First-principles data

Task: estimate the PBEsol result for zinc-blende ZnSe (F-43m) (at 1 GPa).
Answer: volume 22.1 Å³/atom
Experimentally, ZnSe (F-43m) at ambient pressure has a volume of 22.76 Å³/atom (diffraction).

Q: What does PBEsol give for ordered ZnSe₀.₅Te₀.₅ (P4̄m2)?
A: The volume is 25.1 Å³/atom.

Task: estimate the optB88-vdW result for MgZn3S4 (P-43m).
Answer: volume 21.2 Å³/atom

Q: What does PET-OMat-S (machine-learned potential) give for ordered PdGe₀.₅Si₀.₅ (P4/mmm)?
A: The volume is 15.4 Å³/atom.

Q: What does PBE give for L11 PtCu (R3̄m) (+1.5% uniaxial strain along [0001])?
A: The volume is 14.1 Å³/atom.

Task: estimate the LDA result for BeZnS₂ (P3m1) (-1% uniaxial strain along [0001]).
Answer: volume 16.1 Å³/atom

Q: What does PET-OMAD-S (machine-learned potential) give for Lu (P6₃/mmc)?
A: The volume is 27.0 Å³/atom.
As measured, Lu (P63/mmc) has a volume of 29.69 Å³/atom (diffraction).

Q: What does PET-OMAD-S (machine-learned potential) give for galena (PbS) (Fm3̄m) (at 4 GPa)?
A: The volume is 24.1 Å³/atom.
Experiment gives PbS (Fm-3m) at ambient pressure a volume of 26.15 Å³/atom (diffraction).

Task: estimate the PBEsol result for CuAl2-type Ta₂Ni.
Answer: volume 15.2 Å³/atom
Measurements on it find a volume of 15.55 Å³/atom (diffraction).

Task: estimate the PET-OMAD-S (machine-learned potential) result for ordered AlP₀.₅Sb₀.₅ (P4̄m2) (+0.75% uniaxial strain along [001]).
Answer: volume 24.5 Å³/atom

Task: estimate the PBE result for B2 MgAg (Pm-3m).
Answer: volume 18.5 Å³/atom
Experiment gives it a volume of 16.85 Å³/atom (diffraction).

Task: estimate the PET-OMAD-S (machine-learned potential) result for LiNO₃ (R3̄c) (+1.6% biaxial strain in the (0001) plane).
Answer: volume 9.7 Å³/atom

Q: What does MACE-MPA-0 (machine-learned potential) give for D022-TiGa₃?
A: The volume is 15.6 Å³/atom.
As measured, TiGa3 (I4/mmm) has a volume of 15.67 Å³/atom (diffraction).

Q: What does MACE-MPA-0 (machine-learned potential) give for D022 HfAl3 (I4/mmm)?
A: The volume is 16.9 Å³/atom.

Q: What does AM05 give for AlP₂ (P6/mmm)?
A: The volume is 14.8 Å³/atom.

Q: What does PBEsol give for GaBP₂ (P3m1)?
A: The volume is 15.6 Å³/atom.

Task: estimate the MACE-MPA-0 (machine-learned potential) result for ordered Ta₀.₅Nb₀.₅Mo (P2/m).
Answer: volume 16.8 Å³/atom

Task: estimate the PBEsol result for ordered Sc₀.₅Ga₀.₅N (P3m1).
Answer: volume 12.8 Å³/atom

Task: estimate the r2SCAN result for marcasite-type FeSe₂ (at 2 GPa).
Answer: volume 16.2 Å³/atom
Measurements on FeSe2 (Pnnm) at ambient pressure find a volume of 16.61 Å³/atom (diffraction).

Q: What does PET-OMAD-S (machine-learned potential) give for ordered Mg₀.₂₅Cd₀.₇₅Te (P4̄3m)?
A: The volume is 34.0 Å³/atom.

Q: What does r2SCAN give for ceria (CeO₂) (+0.75% biaxial strain in the (001) plane)?
A: The volume is 13.5 Å³/atom.
Experimentally, unstrained CeO2 (Fm-3m) has a volume of 13.19 Å³/atom (295 K, diffraction).

Task: estimate the PBEsol result for fluorite-type PtGa₂ (-2% biaxial strain in the (110) plane).
Answer: volume 17.0 Å³/atom
In the lab, unstrained PtGa2 (Fm-3m) shows a volume of 17.21 Å³/atom (diffraction).

Task: estimate the r2SCAN+D3(BJ) result for HfTiGe (R3m).
Answer: volume 19.5 Å³/atom

Q: What does EAM (force field) give for TaAu (Pm-3m)?
A: The volume is 18.4 Å³/atom.

Task: estimate the optB88-vdW result for rock-salt CaSe (Fm-3m) (at 6 GPa).
Answer: volume 23.7 Å³/atom

Task: estimate the PBEsol result for NbP (I4₁md).
Answer: volume 15.5 Å³/atom

Q: What does modified Tersoff (force field) give for hexagonal diamond Si (P63/mmc)?
A: The volume is 20.1 Å³/atom.
When Si (Fd-3m) is measured, the volume is 20.02 Å³/atom (298 K, diffraction).

Q: What does PBEsol give for TiMoVC2 (R3m)?
A: The volume is 10.9 Å³/atom.

Task: estimate the r2SCAN result for cubic NbC (at 2.5 GPa).
Answer: volume 11.2 Å³/atom
Measurements on NbC (Fm-3m) at ambient pressure find a volume of 11.16 Å³/atom (diffraction).

Task: estimate the PBEsol result for L12 PtAu3 (Pm-3m).
Answer: volume 16.5 Å³/atom

Q: What does LDA give for antifluorite Mg2Ge (Fm-3m)?
A: The volume is 20.7 Å³/atom.

Task: estimate the MACE-MPA-0 (machine-learned potential) result for CoGe (Pm3̄m).
Answer: volume 11.9 Å³/atom